Calculated properties

When cubic ordered Zn₀.₂₅Cd₀.₇₅O (space group P4̄3m) is calculated with MACE-MPA-0 (machine-learned potential), the volume per atom is 16 Å³ per atom. We ran r2SCAN on monoclinic ordered InP₀.₈₇₅As₀.₁₂₅ (space group Cm) (-1% equibiaxial strain in (010)) and found that its volume per atom is 26 Å³ per atom. When rhombohedral Cd₂GaIn₃O₈ (space group R3̄m) is calculated with r2SCAN, the volume per atom is 13 Å³ per atom. When In3GaS4 (space group I-42m) is calculated with r2SCAN, the volume per atom is 25 Å³ per atom. When LiLaHfTiO6 (space group F-43m) (at 2.5 GPa) is calculated with PBE, the volume per atom is 13 Å³ per atom. We ran rev-vdW-DF2 on InGaSb2 (space group P3m1) and found that its volume per atom is 33 Å³ per atom. We ran vdW-DF-cx on NiAg2Cu4 (space group I4mm) and found that its volume per atom is 13 Å³ per atom. When trigonal ordered In₀.₅Al₀.₅N (space group P3m1) is calculated with PBEsol, the volume per atom is 13 Å³ per atom. When cubic Ca₂GaLi (space group Fm3̄m) is calculated with MACE-MPA-0 (machine-learned potential), the volume per atom is 26 Å³ per atom. When trigonal CdHgMgS₃ (space group P3m1) is calculated with r²SCAN+rVV10, the volume per atom is 24 Å³ per atom. When CuPt-ordered GaP₀.₅As₀.₅ (uniaxial [112̄0] strain of +1%) is calculated with PBE, the volume per atom is 22 Å³ per atom. We ran rev-vdW-DF2 on monoclinic lithium carbonate (+2.4% equibiaxial strain in (001)) and found that its volume per atom is 10 Å³ per atom. When unstrained Li2CO3 (C2/c) is measured, the volume is 9.74 Å³/atom (diffraction).